Computed values

We ran r2SCAN on bcc Ra(110) (14.3 Å thick film) and found that its calculated band gap is 0.0 eV.

When the point defect Si_N in soda niter (NNaO3) (dopant: Si, 12.5%) is calculated with PBEsol, the net spin moment of the cell is 0.993 μB and the largest spin moment on one atom is 0.199 μB.

We ran MACE-MPA-0 (machine-learned potential) on ZrNb2CN2 [Immm] and found that its volume is 12 Å³/atom.

When tetragonal As4In5Sb [#119] is calculated with PET-MAD-S 1.6+D3(BJ) (machine-learned potential), the shear modulus (Hill average) is 23.38 GPa, the Young's modulus (Hill average) is 61.37 GPa, the elastic constant C11 is 90.77 GPa, the elastic constant C12 is 27.55 GPa, the elastic constant C13 is 44.92 GPa and the elastic constant C33 is 74.66 GPa.

We ran HSEsol on the point defect V_Ga^× (site 3 of 3) in triclinic AlAs2Ga [#1] (36-atom supercell) (remark: doubtful) and found that its net spin moment of the cell is 0.000 μB and its largest spin moment on one atom is 0.000 μB.

When orthorhombic Al2Ni(001) [#71] (4.0 Å thick film) is calculated with PW91, the density of states within about 0.2 eV of the Fermi level is 0.787 states/eV per atom.

When rhombohedral BrClTl2 [#166] is calculated with PET-MAD-S 1.6 (machine-learned potential), the formation energy is -1.1 eV/atom.

When La4Ag8Mg3In [Pm-3m] is calculated with r2SCAN, the density of states within about 0.4 eV of the Fermi level is 0.659 states/eV per atom and the energy of mixing from LaAg2In and LaAg2Mg in the Fm-3m structure is 4.001 meV/atom.

We ran r2SCAN on the point defect V_Ru^× (next to 3 Ir and 9 Ru) in rhombohedral IrRu5 [#155] (24-atom supercell) and found that its density of states within about 0.4 eV of the Fermi level is 0.901 states/eV per atom.

We ran r2SCAN on cubic Al3As4Ga [#215] (remark: doubtful: it includes the strain energy of another functional's geometry) and found that its formation energy is -0.6 eV/atom.

When trigonal In3P2Sb [#156] is calculated with PBEsol (remark: without LO-TO splitting), the highest zone-center phonon is 309 cm-1. In experiments on In3P2Sb (alloy, F-43m), the highest zone-centre phonon is 295 cm⁻¹ (film, room-temperature Raman scattering).

When monoclinic BaBi2Cl8 [#12] is calculated with PBEsol, the volume is 25 Å³/atom.

We ran rigid-ion Morse (force field) on cubic O6Sr2TiZr [#225] and found that its volume is 13 Å³/atom.

We ran LDA on the (11-20) surface of Zr2AlC MAX phase [P63/mmc] (8.2 Å film) and found that its work function is 3.2 eV.

We ran HSE06@PBE on a sheet of HfSn2Se6 [C2/m] (2 layers) and found that its calculated band gap is 0.9 eV.

When YScIn2AlN5 [Imm2] is calculated with PBE, the density is 6.240 g/cm³, the mean distance to the nearest neighbour is 2.231 Å, the lattice constant a is 3.236 Å, the lattice constant b is 4.683 Å, the lattice constant c is 16.17 Å and the mean distance from Sc to its 6 nearest neighbours is 2.268 Å.

When A15 Nb3Pb [#223] is calculated with PET-MAD-S 1.6 (machine-learned potential), the formation energy is 0.0 eV/atom. Experimentally, Nb3Pb (Pm-3n) has a formation enthalpy of -41.6 kJ/mol (high-temperature direct synthesis calorimetry).

We ran EAM (force field) on monoclinic Cu5Ni(001) [#10] (6.2 Å thick film) and found that its surface energy is 1.5 J/m2.

When the point defect V_Pt^× in L12 MnPt3 (32-atom supercell) is calculated with PW91, the density of states within about 0.4 eV of the Fermi level is 0.851 states/eV per atom, the spin polarisation near the Fermi level is 28.77 % and the largest spin moment on one atom is 3.841 μB.

We ran PW91 on the (001) surface of PtPd2 [I4/mmm] (11.9 Å film) and found that its density of states within about 0.2 eV of the Fermi level is 2.041 states/eV per atom.

When a 2D sheet of rhombohedral GeSb2Te4 [#160] (1 monolayer) is calculated with HSE06 (remark: doubtful), the ionization potential is 5.3 eV.

When WSeTe [P63mc] is calculated with PBE, the electron effective mass is 0.46 m_e.

When the (010) surface of TiIrSi2 [P21/m] (4.0 Å film) is calculated with PBEsol, the density of states within about 0.2 eV of the Fermi level is 0.553 states/eV per atom.

We ran PBE on Cd2Sn2AsP3 [C2] and found that its volume is 27 Å³/atom.